Simulation summary

r²SCAN+rVV10 run on ordered Sr₀.₅Ca₀.₅O₂ [C2/m] finished: volume = 13.4 Å³ per atom
DFT-r2SCAN run on Li2HfN2 [P-3m1] finished: volume = 9.9 Å³ per atom
DFT-r2SCAN run on Sr8Cu3In4N5 [Immm] finished: volume = 22.4 Å³ per atom [observed: volume = 22.43 Å³/atom (diffraction)]
DFT-r2SCAN run on Nb₃₆N₃₇ [P6̄m2], spin-paired calculation finished: volume = 10.9 Å³ per atom
DFT-r2SCAN run on ZrTa₂Pd₉ [I4/mmm] finished: volume = 15.5 Å³ per atom
DFT-r2SCAN run on PaPt₂Al [P6₃/mmc] finished: volume = 18.9 Å³ per atom
r²SCAN+rVV10 run on AgHg₇Cd₁₆Se₁₆S₈ [P1] finished: volume = 27.3 Å³ per atom
r²SCAN+rVV10 run on CsGaP [P2₁/c] finished: volume = 28.8 Å³ per atom
DFT-r2SCAN run on Ni₈As₂P [C2/m] finished: volume = 11.4 Å³ per atom
DFT-r2SCAN run on Ti3ZnB4 [P-6m2] finished: volume = 10.7 Å³ per atom
DFT-r2SCAN run on ErTiSb [I4/mmm] finished: volume = 23.2 Å³ per atom
DFT-r2SCAN run on Ti₇RuAl₂₄ [P4/mmm] finished: volume = 15.4 Å³ per atom
r²SCAN+rVV10 run on α-Ti [P63/mmc] finished: volume = 17.2 Å³ per atom [observed: volume = 17.64 Å³/atom (diffraction)]
r²SCAN+rVV10 run on Hf₅Al₃C [P6₃/mcm] finished: volume = 17.9 Å³ per atom
DFT-r2SCAN run on Sm₂Te₃ [Pnma] finished: volume = 32.0 Å³ per atom
DFT-r2SCAN run on AlGeO₃ [P3̄1m] finished: volume = 11.7 Å³ per atom